Compound & Symmetry & Case & experiment & Theory & Remark & Result \\
\hline
intermetallic FeRuCo16 & C2/m & - & - & PBEsol & - & N(E) within ~0.4 eV of E_F 1.265 states/eV per atom; spin polarisation of the electronic states near the Fermi level -38.66 %; largest single-site spin moment (m_max) 2.644 Bohr magnetons \\
SnGe4Te5 & Cm & uniaxial strain ε = +2% along [100] & - & CHGNet 0.3.0 (machine-learned potential) & doubtful & strain energy 0.320 meV atom⁻¹; axial stress under uniaxial loading (tensile positive) 0.052 GPa \\
tin bismuth telluride SnBiTe3 & P21/m & - & - & TASK & doubtful & N(E) within ~0.2 eV of E_F 0.485 states/eV per atom \\
intermetallic Ta4RhIn & I422 & - & - & PBEsol & doubtful: the cell is unstable against strain in DFT & second-order elastic constant C11 251.6 GPa; second-order elastic constant C12 202.2 GPa; second-order elastic constant C13 159.5 GPa; second-order elastic constant C33 309.8 GPa; second-order elastic constant C44 -31.75 GPa \\
Ag2BiScSe4 & Amm2 & - & - & HSE06 & - & strong-absorption onset (α = 10 μm⁻¹) 2.283 eV; R at 589 nm 33.44 %; n at 589 nm 3.724; extinction coefficient κ (λ = 589 nm) 0.256; n at 193 nm 1.565; extinction coefficient κ (λ = 193 nm) 1.671 \\
rubidium vanadium bromide Rb2VBr5 & I4mm & - & - & r2SCAN & - & cell volume per atom 36.6 A^3/atom \\
hexagonal cadmium(II) telluride & - & +1.6% (10-10) biaxial strain & unstrained CdTe (F-43m): volume 34.01 Å³/atom (diffraction) & PBEsol & - & cell volume per atom 34.4 A^3/atom \\
intermetallic W5Al & C2/m & - & - & PBEsol & - & cell volume per atom 15.5 A^3/atom \\
Mn4SSe3 & Amm2 & - & - & PET-OMat-S (machine-learned potential) & not the ground state & formation energy from the elements -0.41 eV atom⁻¹ \\
ZrB12 & Fm-3m & +2% biaxial strain in the (001) plane, other dimensions held & - & LDA & - & N(E) within ~0.4 eV of E_F 0.105 states/eV per atom \\
MgHg3Se3Te & Amm2 & - & - & BLYP & - & cell volume per atom 33.3 A^3/atom \\
scandium chromium nitride Sc3CrN & Pm-3m & - & - & r2SCAN & not the ground state & bulk modulus B 103 GPa \\
Ca3In4Al2 & C2/m & - & - & PBEsol & - & mean first-shell distance ⟨R⟩ for the In site 2.892 Å \\
Hf2CSe & P63/mmc & - & - & PET-MAD-S 1.6 (machine-learned potential) & - & formation energy from the elements -1.33 eV atom⁻¹ \\
intermetallic Ti2Co3Mg2 & R3m & - & - & N12 & - & net magnetization 0.31 μB per atom \\
hafnium tin platinum sulfide HfSnPt2S8 & P2/m & - & - & rev-vdW-DF2 & - & cell volume per atom 20.6 A^3/atom \\